Computed values

RuCo₄Si₁₀ [Immm] by PBE → density of states within about 0.4 eV of the Fermi energy 0.422 states/eV per atom
ScIn₇N₈ [C2/m], uniaxial ε_[001] = -3%, ε⊥ = 0 by PBE → average nearest-neighbor distance 2.293 Å, shortest N nearest-neighbour distance 2.277 Å, longest N bond length in the first coordination shell 2.359 Å
Heusler MnCo₂Ge, in the unit cell of MnCo₂Si by PBEsol → computed band gap 0.00 eV [lab value: unstrained MnCo2Ge (L21 Heusler, Fm-3m): band gap = 0 eV (metallic, no gap)]
LaAlO₃ [I4/mcm], +3% equibiaxial strain in (001) by PET-MAD-S 1.6+D3(BJ) (machine-learned potential) → average volume per atom 11.1 Å³ per atom [lab value: unstrained LaAlO3 (Pm-3m): volume = 11.11 Å³/atom (diffraction)]
SnSi₃S₈ [C2], +5.4% [010]/[001] shear strain by PET-OMat-S (machine-learned potential) → strain energy 5.237 meV atom⁻¹, tangential stress 1.247 GPa
In₄As₃P [P-43m] by B3LYP (remark: doubtful: the run may have ended in a false, metastable or unconverged electronic or spin state) → computed band gap 0.00 eV
Nb₂TiC₃ [P-3m1] by r2SCAN → density of states within about 0.2 eV of the Fermi energy 0.324 states/eV per atom
Ir₃Cd₃AlAs [Pmm2] by SevenNet-0 (machine-learned potential) (remark: doubtful: it relaxed to a cell whose proportions differ from the given one's by over 8%) → lowest optical-branch frequency at the BZ center (negative for an imaginary mode) 36.92 cm⁻¹
Mg₂CdO₃ [C2/m], +1.5% equibiaxial strain in (100) by PBEsol → length of lattice vector a 13.45 Å, b-axis lattice constant 3.142 Å, lattice parameter c 6.356 Å, ρ_calc 5.331 g/cm^3, average nearest-neighbor distance 2.120 Å, shortest Cd nearest-neighbour distance 2.246 Å
HfAlC₂ [P4/mmm] by TPSS → density of states within about 0.2 eV of the Fermi energy 0.593 states/eV per atom, mean Fermi velocity ⟨vF⟩ 4.380 10⁵ m/s
Se [P3₁21], under biaxial strain of +1.5% in the (0001) plane, other dimensions fixed by SCAN → harmonic mean of the directional hole effective masses 0.284 m₀ [lab value: unstrained Se (trigonal, P3121): hole mass = 1.4 m_e (density-of-states)]
Na5LiSe6 [P-62m] by LDA → average volume per atom 23.4 Å³ per atom
Au [Im-3m] by LDA (remark: doubtful) → ρ_calc 19.34 g/cm^3, average nearest-neighbor distance 2.801 Å, Au-site bond length averaged over the 8 nearest neighbours 2.801 Å [lab value: Au (Fm-3m): density = 19.3 g/cm³ (pure)]
SnSiGe2 [P3m1], +1% biaxial strain in the (0001) plane by GFN1-xTB (tight binding) → strain energy 1.898 meV atom⁻¹, direction-averaged in-plane stress σip (positive for tension) 1.190 GPa
YAlO₃ [Imma] by PBEsol → electron effective mass m* 0.79 m₀
CdZn3SeTe3 [Pmm2] by PBEsol → formation energy from the elements -0.44 eV atom⁻¹